Calculated properties

According to LDA, rhombohedral NbSSe [R3m, No. 160] has a D(E) averaged from about 0.2 eV below to about 0.2 eV above EF of 0.892 states/eV per atom and a ⟨vF⟩ of 2.313 10⁵ m/s. According to r2SCAN, cubic O6SnSr2Ti [Fm-3m, No. 225] (remark: doubtful) has a hole conductivity effective mass (directional harmonic mean) of 1.103 mₑ. At the LDA level, the (100) surface of tetragonal GaSb (gallium(III) antimonide) [I-4m2, No. 119] (slab thickness = 10.9 Å) shows a work function Φ of 4.56 eV. Measurements on GaSb (F-43m) find a work function of 4 eV (single crystal, (100) face, p-type). At the LDA level, a neutral In vacancy in InYAl2N4 [P3m1] (32-atom cell) shows a M_tot per cell of 3 μB and a max. atomic spin moment ms of 0.736 μB. At the r2SCAN level, hexagonal NbTi5 [P6/mmm, No. 191] shows a D(E) averaged from about 0.4 eV below to about 0.4 eV above EF of 1.150 states/eV per atom. According to PBE, the (001) surface of rutile MoO2 [P42/mnm] (4.8 Å film) (remark: doubtful: a missing or small moment may come from starting with too little spin, or none) has a D(E) averaged from about 0.2 eV below to about 0.2 eV above EF of 0.347 states/eV per atom. According to LDA, N substituting for C in SiC [I-4m2] (under +1% of biaxial strain in the (001) plane, 1 in 16) has a calculated largest spacing between adjacent energy levels near the Fermi level of 1.023 eV and a calculated HOMO-LUMO gap of 0.000 eV. As measured, undoped SiC (4H, P63mc) has a band gap of 3.3 eV (indirect). According to PBE+D3(BJ), an atomically thin sheet of monoclinic Hf2S6Ti [C2/m, No. 12] (layer count 1) has an ionisation energy of 6.12 eV. According to r2SCAN, the (100) surface of monoclinic ordered Zr0.5Ti0.5Si [P21/m, No. 11] (slab thickness = 15.4 Å) has a D(E) averaged from about 0.2 eV below to about 0.2 eV above EF of 0.458 states/eV per atom. At the PBEsol level, the (001) surface of PtPdSe4 [P21/c] (11.8 Å film) shows a γ_surf of 0.63 J/m2. According to SevenNet-0 (machine-learned potential), neutral gallium on the scandium site (Ga_Sc) (site 1 of 2) in trigonal GaN6Sc2Y3 [P3m1, No. 156] (36-atom cell, μi = μi(pure element)) has an E_form of 3.96 eV. At the r²SCAN+D3(BJ) level, Br substituting for Se (site 1 of 4) in MoSeTe [Pm] (1 in 8) shows a lattice parameter along the a axis of 6.132 Å, a cell length b of 3.389 Å, a lattice constant c of 13.65 Å, a ⟨d⟩ from the doped site to its 3 NNs of 2.724 Å and a change in cell volume per atom of 1.250 %. According to PBE, monoclinic GeO7Sc2Si [Cm, No. 8] (remark: doubtful) has a hole conductivity effective mass (directional harmonic mean) of 3.106 mₑ. According to PBE+D3(BJ), an atomically thin sheet of triclinic P2S3 (diphosphorus trisulfide) [P-1, No. 2] (layer count 1) has an energy of cleavage of 0.29 J/m2. According to HSE06@PBE, the (10-10) surface of wurtzite GaN [P63mc] (8.4 Å film) has a calculated band gap of 2.64 eV. Measurements on bulk GaN (wurtzite, P63mc) find a band gap of 3.4 eV (optical). According to HSE06, the (11-20) surface of 3R delafossite CuO2Y (slab thickness = 7.0 Å) has a calculated min. direct gap of 3.401 eV. At the PET-OMat-S (machine-learned potential) level, monoclinic HfN2O2W [Pc, No. 7] shows a G_VRH of 110.4 GPa, a Young's modulus (Voigt–Reuss–Hill average) of 284.9 GPa, a ν (Hill average) of 0.291, a vL (polycrystal) of 5.972 km s⁻¹, an isotropic aggregate VS of 3.245 km s⁻¹ and a θD^el of 482.4 K. At the LAK level, the (100) surface of orthorhombic ordered In0.5Ga0.5S [Pmn21, No. 31] (slab thickness = 7.6 Å) (remark: doubtful: it includes the strain energy of another functional's geometry) shows a γ_surf of 0.34 J/m2. At the HSE06@PBE level, the (11-20) surface of trigonal ordered Cd0.5Zn0.5Se [P3m1, No. 156] (slab thickness = 8.3 Å) shows a calculated min. direct gap of 2.658 eV. In experiments on bulk Cd0.5Zn0.5Se (alloy, F-43m), the band gap is 2.1 eV (experimental value quoted from Adachi's 2009 compilation). According to PBEsol, the (001) surface of NaCl-type caesium bromide (slab thickness = 14.4 Å) has an average nearest-neighbor distance of 3.563 Å, a slab thickness d between the centres of the outermost atoms of 10.75 Å and a minimum nearest-neighbour distance of 3.555 Å. According to PBEsol, rhombohedral C2SiV [R3m, No. 160] has a volume of 10.9 Å3/atom. According to PBEsol, YScInN3 [P2/m] (remark: doubtful) has a direction-averaged optical dielectric constant of 9.526 and a long-wavelength refractive index n∞ averaged over polarisation directions of 3.086. At the PET-OMat-S+D3(BJ) (machine-learned potential) level, a neutral Na vacancy in ilmenite NaSbO3 [R-3] (40-atom cell, from the pure elements) shows an E_form of 4.67 eV. At the vdW-DF level, the (100) surface of La2Ni2In [P4/mbm] (11.3 Å film) shows a D(E) averaged from about 0.2 eV below to about 0.2 eV above EF of 0.801 states/eV per atom. At the HSE06 level, monoclinic ordered GeSn1.5Si0.5N4 [Cm, No. 8] shows a calculated band gap of 1.59 eV. According to PBEsol, tin on the indium site (Sn_In) (site 3 of 3) in trigonal ordered In0.75Al0.25P0.25As0.75 [P3m1, No. 156] (1 of 12 replaced) has a substitutional energy of 0.86 eV. According to PBEsol, layered LiMoO2 [R-3m, No. 166] has a lattice parameter along the a axis of 2.755 Å, a lattice constant c of 16.03 Å, a ρ of 6.377 g/cm³, an average nearest-neighbor distance of 2.062 Å and a minimum nearest-neighbour distance of 2.046 Å. Experiment gives it a = 2.866, c = 15.474 Å (neutron powder diffraction). At the PBEsol level, monoclinic GeNiPtSi [P21/m, No. 11] shows an enthalpy of formation of -0.56 eV/atom. At the r2SCAN level, the (001) surface of cubic In (indium metal) [I-43d, No. 220] (slab thickness = 7.3 Å) shows an average nearest-neighbor distance of 3.132 Å, a slab thickness d between the centres of the outermost atoms of 5.603 Å and a minimum nearest-neighbour distance of 2.984 Å. According to vdW-DF, the (11-20) surface of rhombohedral CHfNZr [R3m, No. 160] (slab thickness = 9.8 Å) has a D(E) averaged from about 0.2 eV below to about 0.2 eV above EF of 0.389 states/eV per atom. At the r2SCAN level, cubic ThSb (thorium monoantimonide) [Fm-3m, No. 225] shows an enthalpy of formation of -1.10 eV/atom. At the LDA level, the (110) surface of cubic Cr3Te [Fm-3m, No. 225] (slab thickness = 8.3 Å) shows a γ_surf of 1.29 J/m2.